Computed values

formula & space group & case & theory & remark & result & observed \\
\hline
Li3O3(O2)2 & Imm2 & - & r²SCAN & the magnetic order is undecided & largest site-resolved magnetic moment 0.43 Bohr magnetons; magnetization 0.35 T; abs(P(E$_{F}$)) 100 %; lowest energy among non-FM spin configurations, referenced to FM 1 meV per magnetic atom & - \\
H$_{2}$O$_{12}$S$_{3}$Sr$_{2}$ & C2/c, No. 15 & - & r2SCAN+rVV10 & - & cell volume per atom 11.9 Å³ per atom & - \\
Cu$_{2}$EuKTe$_{4}$ & P4mm, No. 99 & - & r2SCAN+rVV10 & - & largest site-resolved magnetic moment 6.82 Bohr magnetons; magnetization 0.37 T; abs(P(E$_{F}$)) 80 %; lowest energy among non-FM spin configurations, referenced to FM 0.0 meV per magnetic atom & - \\
cubic caesium tin bromide & Pm$\bar{3}$m, No. 221 & - & r2SCAN+rVV10 & - & mass density 4.24 g/cc; energy relative to competing phases 6 meV atom⁻¹; cohesive energy (E$_{coh}$) 3.09 eV atom⁻¹ & - \\
YSc4Rh & Cmcm & - & GGA-PBE & - & formation energy per atom -0.31 eV atom⁻¹ & - \\
Bi$_{2}$CoFeO$_{6}$ & P2/c, No. 13 & - & r2SCAN+U & - & formation energy per atom -1.36 eV atom⁻¹ & - \\
K$_{2}$NaS$_{3}$Sb & Cc, No. 9 & - & r²SCAN & - & formation energy per atom -1.10 eV atom⁻¹ & - \\
rhombohedral perovskite caesium germanium iodide & - & - & r2SCAN+rVV10 & without LO-TO splitting & ω$_{max}$(Γ) 134 1/cm & - \\
GST225 (Ge$_{2}$Sb$_{2}$Te$_{5}$) & P3m1, No. 156 & - & r2SCAN+rVV10 & - & net magnetization 0.00 μB/atom & - \\
Cr$_{5}$KN$_{4}$O$_{2}$ & P$\bar{3}$m1, No. 164 & transition: Curie & r2SCAN fit to orders & - & Curie-Weiss temperature from energy mapping -1271 K; spin-wave bandwidth from exchange constants fitted to magnetic orderings 158 meV; spin-wave stiffness D from energy mapping 529 meV Å² & - \\
CsH$_{2}$Rb & R$\bar{3}$m, No. 166 & gap: HSE06, wavelength: 589, thickness: 500 & r2SCAN+rVV10 with independent particles and HSE06's gap, at long wavelengths & - & independent-particle refractive index in the long-wavelength limit 1.67; static birefringence Δn (IPA) 0.002 & - \\
BaP$_{2}$Pb$_{2}$ & P6$_{3}$/mmc, No. 194 & - & rev-vdW-DF2 & - & cell volume per atom 33.3 Å³ per atom & - \\
AsMnPd & P$\bar{6}$2m, No. 189 & - & GGA-PBE & - & cell volume per atom 15.9 Å³ per atom & - \\
Co$_{2}$CsO$_{6}$ & Fd$\bar{3}$m, No. 227 & - & r²SCAN & - & formation energy per atom -0.85 eV atom⁻¹ & - \\
cadmium germanium nitride (CdGeN$_{2}$) & I$\bar{4}$2d, No. 122 & - & HSEsol & - & calculated smallest valence-to-conduction band separation at the same k-point 2.12 eV; mass density 6.97 g/cc; energy relative to competing phases 40 meV atom⁻¹ & - \\
potassium monoferrite (KFeO$_{2}$) & Ima2, No. 46 & - & r²SCAN & - & calculated energy gap 2.78 eV & - \\
LaMo4N5 & P4/mmm & no spin & r²SCAN & - & mass density 7.94 g/cc; cohesive energy (E$_{coh}$) 5.85 eV atom⁻¹; DOS at the Fermi level 0.28 per eV per atom & - \\
CsF$_{4}$V & P4/mmm, No. 123 & - & r2SCAN+U & - & net magnetization 0.00 μB/atom & - \\
Rb2PdSb2 & Cmcm & no spin & r2SCAN+rVV10 & - & formation energy per atom -0.57 eV atom⁻¹ & - \\
TiRhBi & F-43m & - & r²SCAN & - & net magnetization 0.00 μB/atom & - \\
delafossite copper scandium oxide & R$\bar{3}$m, No. 166 & - & HSE & - & calculated energy gap 3.59 eV & optical gap 3.88 eV (3-layer polytype, powder, UV-vis absorption spectra) \\
lithium aluminum tetrafluoride (LiAlF$_{4}$) & C2/c, No. 15 & - & HSE & - & calculated smallest valence-to-conduction band separation at the same k-point 9.80 eV; mass density 2.54 g/cc & - \\
ZnTi2Se4 & Fd-3m & - & r²SCAN & - & mass density 5.16 g/cc; energy relative to competing phases 30 meV atom⁻¹; cohesive energy (E$_{coh}$) 4.18 eV atom⁻¹; DOS at the Fermi level 0.44 per eV per atom & - \\
Br$_{4}$CoCuSe$_{2}$ & Fdd2, No. 43 & - & HSE & - & calculated smallest valence-to-conduction band separation at the same k-point 0.85 eV & - \\
GaHInLa & P$\bar{6}$m2, No. 187 & - & r²SCAN & - & net magnetization 0.00 μB/atom & - \\
CoFe$_{2}$N$_{4}$Re & I$\bar{4}$2m, No. 121 & - & r²SCAN & - & cell volume per atom 11.6 Å³ per atom & - \\
Fe3O4 & C2/m & - & r2SCAN+U & - & formation energy per atom -1.58 eV atom⁻¹ & Fe3O4 (magnetite, Fd-3m): formation enthalpy -1118.4 kJ/mol, or -1.6559 eV/atom (298.15 K) \\
Ni3O4(OH)2 & P-1 & - & r2SCAN+rVV10 & - & net magnetization 0.18 μB/atom & - \\
Cl$_{11}$Cu$_{2}$Li$_{7}$ & P$\bar{1}$, No. 2 & - & r²SCAN & - & largest site-resolved magnetic moment 0.58 Bohr magnetons; magnetization 0.00 T; lowest energy among non-FM spin configurations, referenced to FM -7 meV per magnetic atom & - \\
KAgTe & P4/nmm & - & DD-r2SCANH with spin-orbit coupling & - & calculated energy gap 1.94 eV & - \\
Mg$_{4}$NiO$_{5}$ & I4/m, No. 87 & - & r2SCAN+U & - & modulus of rigidity (G) 130 GPa; modulus of elasticity 312 GPa & - \\
Li$_{7}$Rh & Pmna, No. 53 & compare: mixture & LDA against the same mixture & - & energy above the competing phase assemblage in the local-density approximation 26 meV atom⁻¹ & - \\